DFT results

SiBr3 (C2/m)
functional: rev-vdW-DF2
remark: without LO-TO splitting
highest zone-center phonon frequency: 533 cm⁻¹

Ge11Si (Cm)
functional: PET-OMAD-S (machine-learned potential)
remark: without LO-TO splitting
highest zone-center phonon frequency: 374 cm⁻¹

willemite-II Si3N4, +1.12% [001]/[110] shear strain
functional: DFT (PBE)
remark: without LO-TO splitting
highest zone-center phonon frequency: 908 cm⁻¹
experimental value: unstrained Si3N4 (P63/m): highest zone-centre phonon 1047 cm⁻¹ (Raman)

In2PAs (P-4m2), +1% (110) biaxial strain
functional: GFN1-xTB (tight binding)
remark: without LO-TO splitting
highest zone-center phonon frequency: 324 cm⁻¹

GeSb2Se4 (I-4m2)
functional: SevenNet-0 (machine-learned potential)
remark: without LO-TO splitting
highest zone-center phonon frequency: 130 cm⁻¹

Al2CS (R3m)
functional: DFT (PBEsol)
remark: without LO-TO splitting
highest zone-center phonon frequency: 727 cm⁻¹

In2AlSb3 (I-4m2)
functional: PET-OMAD-S (machine-learned potential)
remark: without LO-TO splitting
highest zone-center phonon frequency: 306 cm⁻¹

GeSiN2O (Cc), +2% [010] uniaxial strain, lateral dimensions fixed
functional: DFT (PBEsol)
remark: without LO-TO splitting
highest zone-center phonon frequency: 982 cm⁻¹

VWN2 (P63/mmc)
functional: DFT (PBE)
remark: without LO-TO splitting
highest zone-center phonon frequency: 638 cm⁻¹

BIBO (BiB3O6), -2.4% axial strain in the [001] direction
functional: DFT (PBE)
remark: doubtful: it relaxed to a cell whose proportions differ from the given one's by over 8%; without LO-TO splitting
highest zone-center phonon frequency: 1443 cm⁻¹
experimental value: unstrained BiB3O6 (C2): highest zone-centre phonon 1484 cm⁻¹ (single crystal, 300 K, polarized infrared reflectivity)

tetragonal GeO2, -3.6% axial strain in the [001] direction
functional: PET-OMAD-S (machine-learned potential)
remark: without LO-TO splitting
highest zone-center phonon frequency: 821 cm⁻¹
experimental value: unstrained GeO2 (rutile, P42/mnm): highest zone-centre phonon 870 cm⁻¹ (single crystal, nonpolarized backscattering Raman)

hexagonal CsCdBr3, +1% axial strain in the [11-20] direction
functional: DFT (PBE)
remark: without LO-TO splitting
highest zone-center phonon frequency: 167 cm⁻¹

Cd2AsCl (P3m1)
functional: MACE-MPA-0 (machine-learned potential)
remark: doubtful: it relaxed to a cell whose proportions differ from the given one's by over 8%; without LO-TO splitting
highest zone-center phonon frequency: 206 cm⁻¹

InGa2Bi3 (P3m1)
functional: PET-OMAD-S (machine-learned potential)
remark: without LO-TO splitting
highest zone-center phonon frequency: 170 cm⁻¹

MnFePt6 (P4/mmm)
functional: SevenNet-l3i5 (machine-learned potential)
remark: without LO-TO splitting
highest zone-center phonon frequency: 225 cm⁻¹

Rh2O3 (R-3c), +0.8% biaxial strain in the (0001) plane
functional: DFT (r2SCAN)
remark: without LO-TO splitting
highest zone-center phonon frequency: 618 cm⁻¹